Calculated properties

When Zn6Se4TeS in C222, no. 21 is calculated with TPSSh, the calculated lowest direct band-gap energy E_dir is 2.076 eV.
When rutile MgF2 in P4_2/mnm, no. 136 ((110) biaxial strain, ε = +2%) is calculated with r2SCAN, the calculated lowest direct band-gap energy E_dir is 7.824 eV. In the lab, unstrained MgF2 (P42/mnm) shows a band gap of 12.2 eV.
We ran LC-ωPBE on C7H9NO6S in P-1, no. 2 and found that its calculated lowest direct band-gap energy E_dir is 9.583 eV.
When InSe in C2/m (-1.5% biaxial strain in the (100) plane, other dimensions held) is calculated with optB88-vdW, the calculated lowest direct band-gap energy E_dir is 1.258 eV. When unstrained InSe (hexagonal layered) is measured, the smallest direct gap is 1.4 eV.
We ran SCAN on Ca4Te3S in Pm-3m, no. 221 (fixed Sr4Te3S cell) and found that its calculated lowest direct band-gap energy E_dir is 2.410 eV.
We ran HLE16 on HRhS2 in Pmn2_1, no. 31 ((010) biaxial strain, ε = -1.6%) and found that its calculated lowest direct band-gap energy E_dir is 0.490 eV.
We ran GFN1-xTB (tight binding) on B4P3As in I-42m, no. 121 (-1% uniaxial strain parallel to [001]) and found that its calculated lowest direct band-gap energy E_dir is 1.693 eV.
When YAlN2 in C2/m, no. 12 is calculated with HSE06@PBE, the calculated lowest direct band-gap energy E_dir is 2.776 eV.
We ran DD-RSH-CAM on H-type La2Si2O7 (+1.5% uniaxial strain parallel to [010]) and found that its calculated lowest direct band-gap energy E_dir is 8.558 eV.
When C14H8Te2 in P21/c is calculated with DD-r2SCANH, the calculated lowest direct band-gap energy E_dir is 3.604 eV.
We ran evGW0@r2SCAN on BaSe in P63/mmc and found that its calculated lowest direct band-gap energy E_dir is 3.397 eV. Experimentally, BaSe (NaCl structure, Fm-3m) has a smallest direct gap of 3.66 eV (2 K, at X).
When wurtz-stannite AgCd2GaS4 ((001) biaxial strain, ε = -1.5%) is calculated with r2SCAN, the calculated lowest direct band-gap energy E_dir is 1.541 eV. Measurements on unstrained AgCd2GaS4 (Pmn21) find a band gap of 2.28 eV (single crystal, 297 K, optical absorption edge).
When C2Cl16Si6 in P-1, no. 2 (under an applied pressure of 1.5 GPa) is calculated with HSE06+D3, the calculated lowest direct band-gap energy E_dir is 5.923 eV.
When C10H6S2 in P-1, no. 2 (under an applied pressure of 0.5 GPa) is calculated with HSE12, the calculated lowest direct band-gap energy E_dir is 3.616 eV.
We ran sX-LDA on orthorhombic BaSi2 in Pnma, no. 62 (under an applied pressure of 4 GPa) and found that its calculated lowest direct band-gap energy E_dir is 0.950 eV. As measured, BaSi2 (Pnma) has a smallest direct gap of 1.39 eV (film, 500 nm, 295 K, direct absorption edge from photocurrent spectrum).
When LiCd2InTe4 in I-42m is calculated with HSE06, the calculated lowest direct band-gap energy E_dir is 2.004 eV and the hole eff. mass (directional harmonic avg.) is 0.302 m0.